Simulation summary

formula  symmetry  case  measured  functional  result
ZnMnO3  R32, rhombohedral  ε_biax = +3% in the (0001) plane  -  DFT (r2SCAN)  total magnetic moment per atom 0.00 μB per atom
SnCO4  I-4, tetragonal  -  -  revPBE  second-order elastic constant C33 48.18 GPa; second-order elastic constant C44 26.23 GPa; Poisson's ratio (Voigt–Reuss–Hill average) 0.302; polycrystalline P-wave velocity 4.134 km s⁻¹; isotropic aggregate V_S 2.202 km s⁻¹; Debye temperature from elastic constants 308.1 K
Al4Ba  I4/mmm, tetragonal  -  -  BLYP  electronic DOS in a window of about ±0.2 eV centered on the Fermi energy 0.287 states/eV per atom
Ni6Ge2P  P-62m, hexagonal  at 2 gigapascals  -  DFT (PBE)  electronic DOS in a window of about ±0.2 eV centered on the Fermi energy 0.222 states/eV per atom
bismuth(III) telluride  -  two-dimensional (2D) nanosheet, strained +1.5% along both in-plane axes  -  DFT (r2SCAN)  EA 4.62 eV
palmierite-type Sr3P2O8  -  ε_biax = +0.8% in the (0001) plane  unstrained Sr3P2O8 (R-3m): volume 12.76 Å³/atom (diffraction)  DFT-LDA  volume 12.3 Å³ per atom
ordered Hf0.5Zr0.5O2  P-4m2, tetragonal  (001) plane strained biaxially by +1.5%, remaining dimensions unchanged  -  GW (G₀W₀@LDA)  calculated E_g 5.83 eV
bismuth nickel oxide  R3c, rhombohedral  ε_biax = +4.5% in the (11-20) plane  -  DFT (PBE)  total magnetic moment per atom 0.17 μB per atom